First-principles data

[MS2] SrAuSb (P-6m2): average volume per atom = 28.2 Å³/atom; vs measured: SrAuSb (P63/mmc): volume 27.40 Å³/atom (diffraction)
[HSE06] NiCd3O4 (Pmmm): average volume per atom = 12.1 Å³/atom
[MS-B86bl] CaSiAs2 (I-42d): average volume per atom = 24.9 Å³/atom
[LDA] ordered InP0.8Sb0.2 (Imm2): average volume per atom = 26.5 Å³/atom